First-principles data

Cd$_{2}$Hg$_{2}$STe$_{3}$ (R3m, no. 160) / optB88-vdW / calculated bandgap energy: 0.0 eV
monoclinic InGaAl₂Sb₂As₂ (No. 8) / HSE06 / calculated bandgap energy: 0.9 eV
LaHCl$_{2}$ (R3m, no. 160) / DD-r2SCANH / calculated bandgap energy: 7.0 eV
Ag$_{2}$In (Cmcm, no. 63), ε$_{biax}$ = -1.5% in the (001) plane / PBEsol / calculated bandgap energy: 0.0 eV
AlPt (Pm-3m, no. 221), in the unit cell of ScPt / PBEsol / calculated bandgap energy: 0.0 eV; vs measured: unstrained AlPt (cubic chiral B20 (FeSi type), P213): band gap = 0 eV (metallic, no gap)
VHfCN (I4$_{1}$md, no. 109) / HSE06 / calculated bandgap energy: 0.0 eV
Cu2TlAlOSe3 (P1) / r2SCANh / calculated bandgap energy: 0.5 eV
Na$_{2}$SnZrSe$_{2}$S$_{2}$ (P2/m, no. 10) / r2SCAN / calculated bandgap energy: 0.0 eV
CsRbAu$_{2}$I$_{2}$F$_{4}$ (Cm, no. 8) / HSE06 / calculated bandgap energy: 1.7 eV
ScGa$_{2}$Al$_{2}$N$_{5}$ (R3m, no. 160) / r2SCAN / calculated bandgap energy: 3.0 eV
CdAl$_{2}$SeTe$_{3}$ (P1, no. 1) / DD-r2SCANH / calculated bandgap energy: 2.9 eV
scheelite-type HfSiO$_{4}$ (I4$_{1}$/a, no. 88) / GLLB-SC / calculated bandgap energy: 8.0 eV; vs measured: HfSiO4 (amorphous): band gap = 6.0 eV
CaFe$_{2}$S$_{4}$ (I4/m, no. 87) / r2SCAN / calculated bandgap energy: 1.3 eV
HfCuSn (P6$_{3}$mc, no. 186), -1% [1-100] uniaxial strain / r2SCAN+SOC / calculated bandgap energy: 0.0 eV
TaZnAl (P4/nmm, no. 129), in the unit cell of TaAuAl / HSE06 / calculated bandgap energy: 0.0 eV
MgCdHg$_{3}$S$_{5}$ (R3m, no. 160) / BEEF-vdW / calculated bandgap energy: 0.3 eV
Pd$_{5}$SnP (P4/mmm, no. 123) / PBEsol / calculated bandgap energy: 0.0 eV
In$_{4}$Ga$_{3}$AlAs$_{8}$ (P-4m2, no. 115), in the unit cell of In$_{4}$Ga$_{3}$AlSb$_{8}$ / r2SCAN / calculated bandgap energy: 0.0 eV
CsTlInNbTe4 (I222) / DD-r2SCANH / calculated bandgap energy: 2.0 eV
TaNi5 (F-43m), +2.4% uniaxial strain along [111], other dimensions held / HSEsol / calculated bandgap energy: 0.0 eV
Sr$_{2}$HfSnO$_{6}$ (C2/m, no. 12) / PBEsol / calculated bandgap energy: 4.1 eV
MgPt$_{3}$O$_{6}$ (Cmmm, no. 65) / MN15 / calculated bandgap energy: 3.3 eV
ScCdAg$_{2}$ (P4mm, no. 99) / HSE06 / calculated bandgap energy: 0.0 eV
Hf$_{2}$ZrIn$_{3}$ (Cmmm, no. 65) / HSE06 / calculated bandgap energy: 0.0 eV
HfZr$_{2}$TiN$_{4}$ (Pmmm, no. 47) / HSE06 / calculated bandgap energy: 0.0 eV
Ta$_{2}$NbC$_{2}$Si (I4mm, no. 107) / r2SCAN / calculated bandgap energy: 0.0 eV
NaCl-type GaN, -3% biaxial strain parallel to (111), zero out-of-plane strain / DSH / calculated bandgap energy: 2.9 eV; vs measured: unstrained GaN (2H, P63mc): band gap = 3.4 eV
Mg$_{2}$Zn$_{3}$SSe$_{4}$ (R3m, no. 160), ε$_{biax}$ = -0.8% in the (10-10) plane / PBEsol / calculated bandgap energy: 1.5 eV
GaNbO$_{4}$ (I-4m2, no. 119), in the unit cell of AlNbO$_{4}$ / M06-SX / calculated bandgap energy: 3.8 eV
Ga$_{3}$AlPAs$_{3}$ (Pmm2, no. 25) / TASK / calculated bandgap energy: 2.0 eV
Hf$_{4}$AlB$_{2}$Te (P-6m2, no. 187) / PBEsol / calculated bandgap energy: 0.0 eV
2H-WS$_{2}$ (P6$_{3}$/mmc, no. 194), strained +2.4% in shear between [0001] and [11-20] / DD-RSH-CAM / calculated bandgap energy: 1.6 eV; vs measured: WS2 (P63/mmc): band gap = 1.3 eV (single crystal, p-type)